First-principles data

Calculations on substitutional silicon on the oxygen site (1-fold site) in macedonite (lead titanium oxide) (on 1 of 18 sublattice sites) with DFT-HSE06 yield a unit cell dimension a of 3.804 Å, a unit-cell edge length c of 5.017 Å, an average distance from the dopant atom to the nearest neighboring atom of 2.418 Å and a ΔV_atom/V_atom of 6.963 %.
With DFT-HSE06, we obtain for NaLiTe (Pnma) a unit cell dimension a of 7.682 Å, a length of lattice vector b of 4.577 Å, a unit-cell edge length c of 8.312 Å, a mass density of 3.580 g/cm³, a mean nearest-neighbour distance of 2.918 Å and a separation of the closest pair of atoms of 2.802 Å. In the lab, it shows a = 7.74, b = 4.624, c = 8.406 Å (diffraction, on the paper's own axes).
With DFT-r2SCAN, we obtain for substitutional lutetium on the molybdenum site in wolframite-type nickel(II) molybdate (P2/c) (on 1 of 8 sublattice sites) (remark: not the ground state) a unit cell dimension a of 4.552 Å, a length of lattice vector b of 5.617 Å, a unit-cell edge length c of 4.906 Å, an average of the 6 shortest interatomic distances from the doping site of 2.185 Å and a ΔV_atom/V_atom of -0.352 %.
Calculations on substitutional cobalt on the palladium site in PdAg5 (Cmmm) (on 1 of 6 sublattice sites) with DFT-r2SCAN yield a unit cell dimension a of 4.100 Å, a length of lattice vector b of 11.98 Å, a unit-cell edge length c of 4.096 Å, an average of the 12 shortest interatomic distances from the doping site of 2.847 Å and a ΔV_atom/V_atom of -0.271 %.
Calculations on substitutional chlorine on the sulfur site (site 1 of 4) in AgHgPS4 (Pc) (on 1 of 16 sublattice sites) with DFT-r2SCAN yield a unit cell dimension a of 6.426 Å, a length of lattice vector b of 6.516 Å, a unit-cell edge length c of 10.06 Å, an average distance from the dopant atom to the nearest neighboring atom of 2.101 Å and a ΔV_atom/V_atom of 3.520 %.
Calculations on substitutional phosphorus on the carbon site (next to 4 Ge) in Ge6Si5C3 (Cm) (on 1 of 6 sublattice sites) with DFT-r2SCAN yield a unit cell dimension a of 25.97 Å, a length of lattice vector b of 3.692 Å, a unit-cell edge length c of 5.145 Å, an average of the 4 shortest interatomic distances from the doping site of 2.385 Å and a ΔV_atom/V_atom of 3.843 %.
With DFT-r2SCAN, we obtain for substitutional cadmium on the gold site in Ba2LaAu (P4mm) (on 1 of 8 sublattice sites) a unit cell dimension a of 4.000 Å, a unit-cell edge length c of 10.81 Å, an average of the 12 shortest interatomic distances from the doping site of 3.610 Å and a ΔV_atom/V_atom of 0.968 %.
With DFT-r2SCAN, we obtain for Zr3TaNb2N6 (P3m1) a unit cell dimension a of 3.067 Å and a unit-cell edge length c of 16.65 Å.
With DFT-r2SCAN, we obtain for Sc2Ti2BiSb (I4mm) a unit cell dimension a of 4.074 Å and a unit-cell edge length c of 15.55 Å.
Calculations on substitutional chlorine on the sulfur site (next to 3 Sn) in ZrSn3S4Se4 (C2/m) (on 1 of 8 sublattice sites) with DFT-r2SCAN yield a unit cell dimension a of 13.16 Å, a length of lattice vector b of 7.554 Å, a unit-cell edge length c of 7.708 Å, an average of the 3 shortest interatomic distances from the doping site of 2.805 Å and a ΔV_atom/V_atom of 1.107 %.
Calculations on Sr2Cu3O5 (Cmmm) with DFT-r2SCAN yield a unit cell dimension a of 3.915 Å, a length of lattice vector b of 19.33 Å and a unit-cell edge length c of 3.473 Å. Measurements on it find a = 3.929 Å (290 K, powder X-ray diffraction, on the paper's own axes).
Calculations on substitutional chlorine on the fluorine site (site 1 of 3) in MgAu2F8 (C2/m) (on 1 of 24 sublattice sites) with HSE06+D3 yield a unit cell dimension a of 9.088 Å, a length of lattice vector b of 6.480 Å, a unit-cell edge length c of 5.604 Å, an average of the 2 shortest interatomic distances from the doping site of 2.347 Å and a ΔV_atom/V_atom of 4.305 %.
With DFT-PBEsol, we obtain for Co13Pd (Cm) a unit cell dimension a of 9.097 Å, a length of lattice vector b of 2.498 Å and a unit-cell edge length c of 13.47 Å.
Calculations on ordered NbAs0.375P0.625 (Amm2) with DFT-r2SCAN yield a unit cell dimension a of 3.377 Å, a length of lattice vector b of 6.774 Å and a unit-cell edge length c of 23.19 Å.
Calculations on substitutional gallium on the zinc site in Ni3ZnC (Pm-3m) (on 1 of 8 sublattice sites) with DFT-r2SCAN yield a unit cell dimension a of 3.734 Å, an average of the 12 shortest interatomic distances from the doping site of 2.587 Å and a ΔV_atom/V_atom of 0.181 %.
With DFT-HSE06, we obtain for Cs2AgAuF6 (I4/mmm) a unit cell dimension a of 6.438 Å, a unit-cell edge length c of 9.874 Å and a mass density of 5.556 g/cm³.